{"compound": "LaLu3Te4F4", "space_group": "Imm2", "method": "DD-PBE0+SOC", "theoretical minimum vertical band gap [eV]": 1.302}
{"compound": "SrCaAgSb", "space_group": "F-43m, #216", "method": "DFT-HSE06", "theoretical minimum vertical band gap [eV]": 0.216}
{"compound": "CaZn2As2", "space_group": "P-3m1, #164", "system": "-3% biaxial strain parallel to (0001)", "method": "DFT-PBEsol", "theoretical minimum vertical band gap [eV]": 0.831}
{"compound": "LaYTa2O8", "space_group": "P2", "system": "+1.2% biaxial strain in the (001) plane", "method": "DFT-HSE06", "theoretical minimum vertical band gap [eV]": 5.794}
{"compound": "YIn2AlN4", "space_group": "Pm, #6", "system": "using the YGa2AlN4 cell parameters", "method": "DFT-HSE06", "theoretical minimum vertical band gap [eV]": 2.617}
{"compound": "fluorite CdF2", "space_group": "Fm-3m", "system": "-2.25% uniaxial strain along [111], other dimensions held", "method": "DFT-HSE06", "theoretical minimum vertical band gap [eV]": 5.737, "experimental value": "unstrained CdF2 (Fm-3m): smallest direct gap = 8.4 eV"}
{"compound": "CsKCdS2", "space_group": "P3m1", "method": "HLE17", "theoretical minimum vertical band gap [eV]": 1.577}
{"compound": "Mg4Bi2AsPO12", "space_group": "Amm2, #38", "system": "pressurized to 6 GPa", "method": "DFT-HSE06", "theoretical minimum vertical band gap [eV]": 5.044}
{"compound": "NaAgS", "space_group": "Cmme", "method": "DD-RSH-CAM", "theoretical minimum vertical band gap [eV]": 4.373}
{"compound": "lanthanum yttriate", "space_group": "P-3m1, #164", "system": "pressurized to 5 GPa", "method": "revM06", "theoretical minimum vertical band gap [eV]": 7.277}
{"compound": "Al5P2AsSb2", "space_group": "R3m, #160", "system": "-3% biaxial strain parallel to (0001), zero out-of-plane strain", "method": "DFT-HSE06", "theoretical minimum vertical band gap [eV]": 1.313, "ΔE vs. the undeformed cell [meV per atom]": 25.27, "average in-plane stress (tensile positive) [GPa]": -5.869}
{"compound": "K2CdGeTe4", "space_group": "I-4, #82", "method": "DD-RSH-CAM", "theoretical minimum vertical band gap [eV]": 2.353}